- ordered Ba$_{0.5}$Ca$_{0.5}$CO$_3$ [P2$_1$/m]: r2SCAN computed bandgap 5.40 eV
- CaRuO3 [P6322]: r2SCAN computed bandgap 0.00 eV; vs expt.: CaRuO3 (Pnma): band gap 0 eV (a metal, no gap)
- Ba$_2$Ni$_3$F$_{10}$ [C2/m]: r²SCAN+U computed bandgap 4.97 eV
- KPbPS$_4$ [Pnma]: r²SCAN+rVV10 computed bandgap 2.69 eV